First-principles data

Crystal, Symmetry, Case, Theory, Remark, Result, lab value
YCuTe₂, No. 160, -, HSE06+D3, -, calculated energy band gap 0.71 eV, "YCuTe2 (low-temperature trigonal, P-3m1): band gap = 0.6 eV (ceramic)"
Cu₂S, No. 96, (103) surface, r2SCAN, -, surface energy σ 0.46 J/m², -
Pt₃In₃Sn₄, No. 229, (321) surface, r2SCAN, -, WF 4.36 eV, -
Ti3Ni3Sb4, I-43d, -, r2SCAN, -, calculated energy band gap 0.40 eV, -
WIr₂, No. 63, -, r2SCAN, -, crystallographic density Dx 21.50 g/cm^3; energy above the convex hull of competing phases 60 meV/atom; cohesive energy 7.71 eV/atom; DOS at the Fermi level 0.54 per eV per atom, -
La₂Pt₄In₃, No. 64, -, r2SCAN, -, crystallographic density Dx 12.01 g/cm^3; energy above the convex hull of competing phases 31 meV/atom; cohesive energy 5.14 eV/atom; DOS at the Fermi level 0.50 per eV per atom, -
Zr15SbO7N17, P1, -, r2SCAN, -, G-modulus 99 GPa; Young's modulus of elasticity 257 GPa, -
RbCuTe, No. 194, -, r2SCAN, -, volume 31.0 A^3/atom, -
Cs₂W₃O₈F₄, No. 5, -, r2SCAN+rVV10, -, G-modulus 22 GPa; Young's modulus of elasticity 52 GPa, -
RbLa₂InO₅, No. 62, (210) surface, r2SCAN, -, surface energy σ 0.88 J/m², -
HfZrAgH₃, No. 129, -, r2SCAN, -, G-modulus 36 GPa; Young's modulus of elasticity 100 GPa, -
Ba2BiRhO5, Cmcm, (001) surface, r2SCAN+rVV10, from the mean of two faces 0.7 eV apart; the crystal distorts in a learned potential, VBM depth below vacuum (semi-local functional) 2.48 eV; electron affinity (semilocal DFT) 2.25 eV, -
Li₂Al₂W₃TeO₁₆, No. 3, -, r2SCAN, -, crystallographic density Dx 6.78 g/cm^3; energy above the convex hull of competing phases 27 meV/atom; cohesive energy 5.76 eV/atom, -
Ba₂IrO₄, No. 139, -, r2SCAN, -, surface area fraction of the dominant form on the equilibrium crystal shape 47 %; particle elongation (Gibbs–Wulff construction) 1, -
Zn₂GaSbN₄, No. 31, -, "an optimally tuned hybrid (PBE-based, with a spin-orbit correction)", -, "calculated Eg,dir − Eg,fund (OT hybrid functional) 0.00 eV", -
CaPbAlTaO₆, No. 146, -, r2SCAN, -, calculated energy band gap 3.74 eV, -